Simulation summary

* Mg₂Zr₂Ti (space group I4/mmm), (110) facet, film thickness 8.5 Å: LDA (remark: doubtful: it includes the strain energy of another functional's geometry) surface formation energy 1.5 J/m^2
* RuO2 (space group Pa-3), Sc substituting for Ru, 1 in 8: OFR2 density of electronic states g(E) within roughly 0.4 eV on either side of the Fermi level 0.576 states/eV per atom
* Sc₂CuSe₄ (space group I4₁/amd), substitutional Cl impurity at the Se site, on 1 of 16 sublattice sites: PBEsol density of electronic states g(E) within roughly 0.4 eV on either side of the Fermi level 0.418 states/eV per atom
* Nb₃WS₈ (space group Cm): rVV10 unit cell dimension a 5.771 Å, unit cell dimension b 3.332 Å, unit cell dimension c 24.50 Å
* indium antimonide-I, substitutional Ti impurity at the In site, on 1 of 16 sublattice sites: r2SCAN (remark: doubtful) ΔE_sub 0.7 eV
* Al₄TeS₃ (space group Pm3̄m): MS2 (remark: doubtful: it includes the strain energy of another functional's geometry) AlTe–AlS mixing energy (Fm3̄m endmembers as reference) 69.72 meV per atom
* SrAuSi (space group P6̄m2), substitutional Sn impurity at the Si site, on 1 of 8 sublattice sites: TM density of electronic states g(E) within roughly 0.4 eV on either side of the Fermi level 0.546 states/eV per atom
* Sc₇InN₈ (space group P4/mmm): BEEF-vdW (remark: doubtful: it includes the strain energy of another functional's geometry) enthalpy of formation -1.6 eV/atom
* Ni3In (space group P63/mmc): BEEF-vdW calculated energy gap 0.0 eV; vs experiment: band gap 0 eV (a metal, no gap)
* PdNi3N (space group C2/m), neutral Ni vacancy (site 2 of 3), 30-atom cell: HSE06 density of electronic states g(E) within roughly 0.4 eV on either side of the Fermi level 0.562 states/eV per atom
* titanium trisulfide (space group P2₁/m), substitutional Pt impurity at the Ti site, on 1 of 8 sublattice sites: HSE06 (remark: doubtful: it includes the strain energy of another functional's geometry) ΔE_sub 4.5 eV
* L11 PtCu (space group R-3m): WC density of electronic states g(E) within roughly 0.4 eV on either side of the Fermi level 0.559 states/eV per atom
* SnZrNb₂S₈ (space group P3m1), neutral S vacancy (site 3 of 8), 48 atoms/cell: r2SCAN+D3(BJ) average outward breathing displacement of the defect's nearest neighbours 0.016 Å, maximum host-atom displacement 0.039 Å
* PtAu (space group P6₃/mmc), (101̄0) facet, film thickness 14.5 Å: HISS work function Φ 5.5 eV
* LaCo₂ (space group Fd3̄m), substitutional Al impurity at the Co site, on 1 of 16 sublattice sites: PBEsol+DMFT highest long-lived on-site d-electron moment in the paramagnetic (PM) phase 0.416 μB, max. instantaneous d moment 1.505 μB
* Pt₃TiTeSe₇ (space group Cm), isolated sheet, 1-layer-thick film: r2SCAN+rVV10 (remark: doubtful) VBM depth below vacuum 5.7 eV
* MgScCu2 (space group P63/mmc), (10-10) surface, 7.6 Å film: MS-B86bl density of electronic states g(E) within roughly 0.2 eV on either side of the Fermi level 0.688 states/eV per atom
* CaZn₄Si₃ (space group P4/mmm): r2SCAN enthalpy of formation -0.2 eV/atom
* Ge₂N₂O (space group Cm), substitutional As impurity at the Ge site, on 1 of 12 sublattice sites: PBEsol (remark: doubtful: it relaxed to a cell whose proportions differ from the given one's by over 8%) ΔE_sub 2.9 eV
* CdHg₃S₂TeSe (space group Amm2): HSE06 CdHg₃S₂Te₂–CdHg₃S₂Se₂ mixing energy (Amm2 endmembers as reference) 15.68 meV per atom
* Sn₃Ge₃Si₂ (space group Pm), substitutional In impurity at the Sn site (next to 3 Ge and 1 Sn), on 1 of 12 sublattice sites: LDA (remark: doubtful: it includes the strain energy of another functional's geometry) ΔE_sub 0.3 eV
* LaFeAl₄ (space group Pmma), substitutional Zn impurity at the Al site (next to 6 Al, 2 Fe and 4 La), on 1 of 16 sublattice sites: r2SCAN density of electronic states g(E) within roughly 0.4 eV on either side of the Fermi level 0.603 states/eV per atom
* HfZr₂S₂Se₄ (space group Cm): HSE06+D3(BJ) (remark: doubtful: it includes the strain energy of another functional's geometry) enthalpy of formation -1.6 eV/atom
* GeSiO₄ (space group Cmmm), (010) facet, film thickness 6.1 Å: r2SCAN surface formation energy 1.0 J/m^2